First-principles data

ordered Sr0.25Ca0.75F2 in No. 221 was studied in PET-OMAD-S (machine-learned potential), where its transverse sound velocity v_t of the polycrystalline aggregate equals 3.390 km s⁻¹ and its elastic Debye temperature θ_D equals 468.0 K.
Within HSE06@PBE, alpha-BeO4S is found to have a theoretical band-gap energy of 9.20 eV.
Within PBEsol, half-Heusler LiMgN is found to have a minimum optical phonon frequency ω_min at the Γ point (imaginary modes negative) of 445.9 cm-1, a mean κ_lat (T = 300 K) of 20.34 W/mK and an average lattice thermal conductivity of the isotopically pure crystal at 300 K of 21.10 W/mK.
Within PBEsol, ordered Sn0.25Si0.75O2 in No. 71 is found to have a transverse sound velocity v_t of the polycrystalline aggregate of 5.401 km s⁻¹ and an elastic Debye temperature θ_D of 860.7 K.
Within PBEsol, Ag is found to have an atomic volume of 16.6 Å³ per atom. Measurements on it find a volume of 17.05 Å³/atom (293 K, diffraction).
Within PBEsol, α-Ti in No. 194 (under biaxial strain of +1.5% in the (0001) plane) is found to have a DOS within ~0.2 eV of E_F of 1.075 states/eV per atom, a mean Fermi velocity ⟨v_F⟩ of 2.713 10⁵ m/s, an orientationally averaged unscreened plasma frequency of 3.989 eV, an in-plane Drude plasma frequency of 4.034 eV, a Drude ħω_p (c-axis component) of 3.899 eV and a ⟨ρλ⟩ (orientational average) of 11.26 10⁻¹⁶ Ω m². Experimentally, unstrained Ti (P63/mmc) has a plasma energy of 2.52 eV (Drude fit by eye to infrared optical constants).
Mo (under biaxial strain of +0.8% in the (001) plane) was studied in spline MEAM (force field), where its atomic volume equals 16.1 Å³ per atom. Experimentally, unstrained Mo (Im-3m) has a volume of 15.59 Å³/atom (diffraction).
Within PBEsol, SbSr in No. 189 is found to have a longitudinal sound velocity v_l (polycrystalline) of 3.592 km s⁻¹, a transverse sound velocity v_t of the polycrystalline aggregate of 2.050 km s⁻¹ and an elastic Debye temperature θ_D of 205.5 K.
FLi (P = 5 GPa) was studied in PBEsol, where its a equals 3.925 Å, its mass per unit volume equals 2.850 g/cm³, its average distance from each atom to its closest neighbor equals 1.962 Å, its minimum distance from F to its nearest neighbors equals 1.962 Å, its d_max from F to its first coordination shell equals 1.962 Å and its relative volume variation equals -5.763 %. When FLi (Fm-3m) at ambient pressure is measured, a = 4.026 Å. When FLi (rock-salt, Fm-3m) at ambient pressure is measured, the density is 2.6 g/cm³.
Within PBEsol, β-AgI (P = 1 GPa) is found to have an elastic stiffness c33 of 52.61 GPa, an elastic stiffness c44 of 4.69 GPa, an isotropic Poisson ratio (VRH) of 0.434, a longitudinal sound velocity v_l (polycrystalline) of 2.793 km s⁻¹, a transverse sound velocity v_t of the polycrystalline aggregate of 0.952 km s⁻¹ and an elastic Debye temperature θ_D of 100.9 K. Experiment gives AgI (phase not stated) at ambient pressure a longitudinal speed of sound of 2.29 km/s (298 K) and a transverse speed of sound of 0.88 km/s (298 K). Experiment gives AgI (wurtzite, P63mc) at ambient pressure a C33 of 35.4 GPa (298 K) and a C44 of 3.7 GPa (298 K). Experiment gives AgI (β, P63mc) at ambient pressure a Poisson's ratio of 0.4 and a Debye temperature of 116 K (single crystal).
Within PBEsol, AlCu in No. 156 is found to have an a of 2.745 Å, a unit-cell parameter c of 8.266 Å, a mass per unit volume of 5.576 g/cm³ and an average distance from each atom to its closest neighbor of 2.532 Å. Measurements on AlCu (η, C2/m) find a density of 5.31 g/cm³.
Within PBEsol, B2NP in No. 115 (remark: without LO-TO splitting) is found to have a top zone-centre optical mode of 910 cm-1.